Simulation summary

Task: estimate the r2SCAN result for LaEuCo2O6 (Pmn21).
Answer: max. atomic moment 6.05 μ_B, magnetisation μ_0M 0.64 T and min(E_non-FM) − E_FM 7 meV per magnetic atom

Task: estimate the HSE06 result for monoclinic Cs2BeSiO4 (C2, No. 5).
Answer: calculated minimum direct band gap 6.37 eV

Q: What does r2SCAN give for orthorhombic Li2Mn2OS2 (Cmce, No. 64)?
A: The formation enthalpy is -1.4 eV atom⁻¹.

Task: estimate the PBE result for LiCaBi (Pnma).
Answer: cell volume per atom 26 Å³/atom

Q: What does r2SCAN give for orthorhombic manganic phosphate (Cmcm, No. 63)?
A: The volumetric mass density is 3.85 g/cm3, the energy relative to competing phases is 13 meV/atom, the cohesive energy E_c is 5.27 eV atom⁻¹ and the electronic density of states at the Fermi level N(E_F) is 0.02 per eV per atom.
Measurements on MnPO4 (purpurite, Pnma) find a density of 3.4 g/cm³.

Task: estimate the PBEsol result for orthorhombic indium vanadate (Cmcm, No. 63).
Answer: cell volume per atom 14 Å³/atom
As measured, InVO4 (Cmcm) has a volume of 13.53 Å³/atom (diffraction).

Task: estimate the PBE result for cubic perovskite rubidium nickel fluoride.
Answer: max. atomic moment 1.57 μ_B, magnetisation μ_0M 0.00 T and min(E_non-FM) − E_FM -169 meV per magnetic atom
Experimentally, RbNiF3 (P63/mmc) has a saturation magnetisation of 0.125 T.

Q: What does r2SCAN+U+rVV10 give for orthorhombic MnReBr6 (Imm2, No. 44)?
A: The volumetric mass density is 5.20 g/cm3 and the energy relative to competing phases is 26 meV/atom.